Calculated properties

Ba3GeSe4 in No. 221 was studied in DFT-PBEsol, where its volume equals 32.9 Å³/atom.
HfO6Ti2 in No. 5 was studied in DFT-PBE, where its volume equals 21.2 Å³/atom.
PtP2SnSe6 in C2 (+0.5% uniaxial strain along [001]) was studied in rev-vdW-DF2, where its volume equals 26.3 Å³/atom.
As6B5In in No. 8 was studied in DFT-PBEsol, where its volume equals 15.6 Å³/atom.
Within PBE+U, SrNi3Cr4O12 in Im-3 is found to have a volume of 10.2 Å³/atom.
rocksalt FNa in No. 225 (uniaxial strain ε = -1% along [110]) was studied in vdW-DF-cx, where its volume equals 13.0 Å³/atom. As measured, unstrained FNa (Fm-3m) has a volume of 12.49 Å³/atom (341 K, diffraction).
Ti2GeSi in P4/mmm was studied in MACE-MPA-0 (machine-learned potential), where its volume equals 15.0 Å³/atom.
Within CHGNet 0.3.0 (machine-learned potential), As2Cu2Sr in No. 164 is found to have a volume of 21.1 Å³/atom.
HfNi2Si4Zr in No. 6 (-0.75% (001) biaxial strain) was studied in DFT-PBEsol, where its volume equals 13.8 Å³/atom.
Co3Li4NbO8 in No. 166 was studied in MACE-MPA-0 (machine-learned potential), where its volume equals 9.6 Å³/atom.
Ir3Pt in Pm-3m was studied in DFT-PBEsol, where its volume equals 14.3 Å³/atom.
Within MACE-MPA-0 (machine-learned potential), MgO4Zn3 in No. 8 is found to have a volume of 12.3 Å³/atom.
Within DFT-PBEsol, MgO2Zn in No. 156 (under an applied pressure of 4 GPa) is found to have a volume of 11.5 Å³/atom.
Within DFT-PBE, Ge4Pb in No. 119 is found to have a volume of 27.7 Å³/atom.
Si2Sn in No. 156 was studied in MACE-MPA-0 (machine-learned potential), where its volume equals 25.1 Å³/atom.
SSeSn2 in No. 31 was studied in DFT (LDA), where its volume equals 24.4 Å³/atom.
In2B2AsSb3 in Imm2 (at 0.5 GPa) was studied in DFT-r2SCAN, where its volume equals 23.2 Å³/atom.
Within DFT-PBEsol, GeNbSi3W in No. 8 (under an applied pressure of 8 GPa) is found to have a volume of 13.8 Å³/atom.
Li2Si2O5 in Ccc2 (+2% biaxial strain in the (001) plane) was studied in PET-MAD-S 1.6 (machine-learned potential), where its volume equals 11.6 Å³/atom. Measurements on unstrained Li2Si2O5 (Ccc2) find a volume of 11.23 Å³/atom (293 K, diffraction).
Within SevenNet-l3i5+D3(BJ) (machine-learned potential), Ga4PN3 in P-43m (at 10 GPa) is found to have a volume of 12.3 Å³/atom.
Within WC, Cl6LiLuRb2 in No. 166 is found to have a volume of 27.1 Å³/atom.
Within PBEsol+U, LaSr in No. 65 is found to have a volume of 41.3 Å³/atom.
CoMoNbRh in No. 47 (under an applied pressure of 7.5 GPa) was studied in PET-OMat-S (machine-learned potential), where its volume equals 14.0 Å³/atom.
BiS2 in No. 12 (-2% (001) biaxial strain) was studied in PBE+D3(BJ), where its volume equals 22.7 Å³/atom.
Within DFT-PBE, Mg8S4Se3Te in No. 156 (+0.75% (0001) biaxial strain) is found to have a volume of 26.0 Å³/atom.
Within PBE+D3(BJ), Bi2SbScTe6 in No. 160 (-1.2% (0001) biaxial strain) is found to have a volume of 31.5 Å³/atom.
RuPdNi2Ge4 in Pm (+1.5% biaxial strain in the (001) plane) was studied in MACE-MPA-0 (machine-learned potential), where its volume equals 15.1 Å³/atom.
Within DFT (LDA), ReS4W in No. 187 is found to have a volume of 16.7 Å³/atom.
brookite O2Ti (uniaxial strain ε = -1% along [010]) was studied in DFT-PBE, where its volume equals 11.0 Å³/atom. When unstrained O2Ti (Pbca) is measured, the volume is 10.72 Å³/atom (diffraction).
Hf2Nb in No. 164 was studied in DFT-PBEsol, where its volume equals 20.9 Å³/atom.
Within PET-OMat-S (machine-learned potential), HgS in P63mc is found to have a volume of 27.0 Å³/atom. Experiment gives HgS (F-43m) a volume of 25.05 Å³/atom (diffraction).
Al2AsP in No. 156 was studied in PET-OMAD-S+D3(BJ) (machine-learned potential), where its volume equals 21.1 Å³/atom.